Ta₄VGe₃(101) [I4/mcm], film thickness 11.1 Å by vdW-DF3-opt1 (remark: doubtful: it includes the strain energy of another functional's geometry) → E_surf 2.19 J/m2
LaMnFeSi₂ [I4̄m2] by DFT-HSE06 (remark: doubtful: it includes the strain energy of another functional's geometry) → formation energy from the elements -0.51 eV/atom
RuCoNi(100) [C2/m], film thickness 5.2 Å by DFT-r2SCAN → D(E) averaged from about 0.2 eV below to about 0.2 eV above EF 1.145 states/eV per atom, spin polarisation near the Fermi level -21.95 %, largest local spin magnetic moment μ_spin 2.066 μB
VSn₂TaTe₇Se [Pm] by rev-vdW-DF2 → formation energy from the elements -0.24 eV/atom
MgCd₃Zn₂Te₄S₂ [Cm] by LC-ωPBE → calculated band gap Eg 6.74 eV
AuAgIn₄ [P4/mmm] by HSE12 → D(E) averaged from about 0.4 eV below to about 0.4 eV above EF 0.280 states/eV per atom
MoCo₂, (001)-cut slab, film thickness ca. 8 Å, {0001} surface in the underlying hexagonal setting, Al substitution at the outermost Co positions by DFT-PBEsol → magnetization M 0.14 μB/atom
CaNi₃Sb₂(100) [C2/m], film thickness 7.1 Å by DFT-PBEsol → electron work function 4.09 eV
iron(II,III) oxide (Fe₃O₄) [Cmcm], C_O defect (site 2 of 3), 1-in-24 replacement by DFT-PBEsol → lattice parameter along the a axis 2.732 Å, lattice constant b 9.595 Å, lattice parameter c 9.833 Å, avg. dopant–NN distance (4 neighbors) 1.898 Å, lattice volume change on a per-atom basis -1.354 %
BiTeO₃I [P2₁/c], Pb_Bi defect, 1-in-4 replacement by DFT-PBEsol → net μ_spin per cell 1 μB, largest local spin magnetic moment μ_spin 0.310 μB
Pt₂Cu(010) [Cmcm], film thickness 11.5 Å by TM (remark: doubtful: it includes the strain energy of another functional's geometry) → E_surf 2.65 J/m2
2H-niobium disulfide [P6₃/mmc], Mg_Nb defect, 1-in-8 replacement by TASK → D(E) averaged from about 0.4 eV below to about 0.4 eV above EF 0.511 states/eV per atom
4H-silver, Zn_Ag defect (site 2 of 2), 1-in-36 replacement by DFT-HSE06 → D(E) averaged from about 0.4 eV below to about 0.4 eV above EF 0.213 states/eV per atom
nickel (Ni) [R3̄m] by DFT-r2SCAN → mean atomic volume 10.6 Å³ per atom [expt.: Ni (Fm-3m): volume = 10.94 Å³/atom (293 K, diffraction)]
Ag5Al3 [P-4m2], neutral B interstitial, 32-atom cell, Ag-rich by DFT-HSE06 (remark: doubtful: it includes the strain energy of another functional's geometry) → E_f 2.84 eV
Ba4GaO [Pmn21], (100) surface, 10.6 Å film by DFT (LDA) (remark: doubtful: it includes the strain energy of another functional's geometry) → E_surf 0.33 J/m2